{"formula": "triclinic AgBeBO₃", "sg": "P1", "xc": "r2SCAN+rVV10", "average volume per atom [A^3/atom]": 9.7}
{"formula": "La2O2(CO3)", "sg": "Ama2", "xc": "PBE", "average volume per atom [A^3/atom]": 14.6}
{"formula": "rhombohedral Li₂BeF₄ (lithium tetrafluoroberyllate)", "sg": "R-3", "xc": "HSE06", "average volume per atom [A^3/atom]": 10.9, "experiment": "volume = 10.82 Å³/atom (diffraction)"}
{"formula": "rhombohedral Cu₂V₃Cl₈", "sg": "R-3m", "xc": "r2SCAN+rVV10", "average volume per atom [A^3/atom]": 20.4}